DFT results

According to optB88-vdW, marcasite-type CrSb2 has a volume per atom of 23.2 Å³/atom. When it is measured, the volume is 22.59 Å³/atom (diffraction).
At the PET-MAD (a learned potential that was trained on r2SCAN), at its own relaxed structure and not DFT's level, layered perovskite Sr2TiO4 shows a volume per atom of 13.6 Å³/atom. Measurements on it find a volume of 13.58 Å³/atom (diffraction).